cubic Ti$_{2}$MoRh [Fm-3m] by PET-OMat-S (machine-learned potential) -> lowest zone-center optical phonon frequency (negative if imaginary) 192.1 cm⁻¹
tetragonal V$_{5}$Te$_{2}$ [I4/mmm], fixed V$_{5}$Se$_{2}$ cell by HSE06+D3(BJ) -> N(E) within ~0.2 eV of E$_{F}$ 0.542 states/eV per atom
orthorhombic CaSnSb$_{2}$O$_{8}$ [Cmmm] by r²SCAN -> average electron effective mass 0.27 m0
hexagonal MnAl$_{6}$Si$_{2}$ [P-62m] by LDA -> N(E) within ~0.2 eV of E$_{F}$ 0.327 states/eV per atom
orthorhombic Co$_{2}$Pd$_{2}$Si [Cmmm] by PBEsol+SOC -> net magnetization 0.56 μ_B/atom
rhombohedral Sc$_{5}$CuSe$_{6}$S$_{2}$ [R3m] by BLYP -> reciprocal of the direction-averaged inverse hole effective mass 0.822 m0
BTe3O3F15 [P63/m], +3% biaxial strain in the (0001) plane by rVV10 -> cell volume per atom 15.3 A^3/atom; vs measured: unstrained BTe3O3F15 (P63/m): volume = 15.40 Å³/atom (diffraction)
ThCr2Si2-type BaPd2As2 [I4/mmm] by r²SCAN -> theoretical energy gap 0.00 eV; vs measured: band gap = 0 eV (a metal, no gap)
SrLuF5 [Immm], on the lattice of SrScF5 by HSE -> theoretical energy gap 8.30 eV
LiICl2 [P63/mmc], at 0.5 GPa by GGA-PBEsol -> theoretical energy gap 0.57 eV
tetragonal LaNiCuSi$_{2}$ [P4/nmm] by r²SCAN -> length of lattice vector a 4.115 Å, c 9.744 Å, theoretical density 6.388 g/cm3, mean distance to the closest neighbouring atom 2.536 Å, min. Cu–1NN distance 2.449 Å, longest Cu bond length in the first coordination shell 2.449 Å
orthorhombic V$_{4}$Mn$_{3}$Ru [Pmmm] by MACE-MPA-0 (machine-learned potential) -> cell volume per atom 12.3 A^3/atom
CrV2CN2 [I4/mmm], on the lattice of CrNb2CN2 by HSE (remark: doubtful) -> largest local spin magnetic moment μ$_{spin}$ 2.786 μB
triclinic FeS$_{6}$F$_{2}$ [P-1], magnetic moments reversed on every other (010) plane by r2SCAN+rVV10 -> net magnetization 0.00 μ_B/atom
cubic Ba$_{2}$UCoO$_{6}$ [Fm-3m] by MACE-MPA-0 (machine-learned potential) -> bulk elastic modulus 98 GPa
orthorhombic Pb$_{2}$HgSSe$_{2}$ [Cmc2$_{1}$] by SevenNet-l3i5 (machine-learned potential) -> VRH shear modulus G 11.78 GPa, Hill Young's modulus E$_{H}$ 29.58 GPa, polycrystalline Poisson's ratio ν (Hill average) 0.256, longitudinal wave velocity of the polycrystalline aggregate 2.160 km/s, isotropic aggregate V$_{S}$ 1.237 km/s, Debye temperature (elastic) 133.3 K
orthorhombic CaNiSi$_{3}$ [Cmmm] by GGA-PBEsol -> cell volume per atom 16.4 A^3/atom
orthorhombic Al$_{2}$P$_{4}$N$_{3}$As$_{3}$ [Amm2], fixed Al$_{2}$B$_{4}$N$_{3}$As$_{3}$ cell by LDA -> theoretical energy gap 0.00 eV
monoclinic Ba$_{4}$Ca$_{2}$SnGeTe$_{8}$ [C2/m], applied [001]–[010] shear of +1.5% by GLLB-SC (remark: doubtful) -> reciprocal of the direction-averaged inverse hole effective mass 0.897 m0
triclinic NaAgI$_{6}$ [P-1], (001) plane strained biaxially by +0.75% by HSE -> average electron effective mass 1.23 m0
tetragonal LaZn$_{3}$Al [I4mm], uniaxial strain ε = +1.6% along [110] by r²SCAN -> N(E) within ~0.2 eV of E$_{F}$ 0.400 states/eV per atom, ΔE vs. the undeformed cell 1.493 meV per atom, σ (uniaxial, tension positive) 1.528 GPa
trigonal Mo$_{2}$Re$_{2}$S$_{7}$Se [P3m1], under 1 GPa pressure by rVV10 -> N(E) within ~0.4 eV of E$_{F}$ 0.558 states/eV per atom
zircon-type scandium vanadate [I4$_{1}$/amd], +3% equibiaxial strain in (110), other strain components zero by MACE-MPA-0 (machine-learned potential) -> ΔE vs. the undeformed cell 21.68 meV per atom, average in-plane stress (σ$_{xx}$ + σ$_{yy}$)/2 (tensile > 0) 8.827 GPa
monoclinic SrSbO$_{3}$ [C2/m] by LDA -> VRH shear modulus G 45.55 GPa, Hill Young's modulus E$_{H}$ 123.2 GPa, polycrystalline Poisson's ratio ν (Hill average) 0.352, longitudinal wave velocity of the polycrystalline aggregate 5.753 km/s, isotropic aggregate V$_{S}$ 2.746 km/s